{"formula": "α-SnO", "sg": "#129", "case": "2D slab, 1 layer", "xc": "LDA", "calculated electronic band gap [eV]": 2.98, "expt.": "SnO (P4/nmm): optical gap 4.2 eV (nanostructure, 1 layer, electron energy-loss onset)"}
{"formula": "Cu2Al3", "sg": "R-3m", "case": "(10-11) surface, 9.8 Å film", "xc": "PBE", "surface energy per unit area [J/m^2]": 1.05}
{"formula": "V4GaS8(001) slab", "sg": "#216", "case": "14.4 Å film", "xc": "PBEsol", "surface energy per unit area [J/m^2]": 0.38}
{"formula": "MnGa(001) slab", "sg": "#198", "case": "4.7 Å film", "xc": "PBEsol", "surface energy per unit area [J/m^2]": 1.42}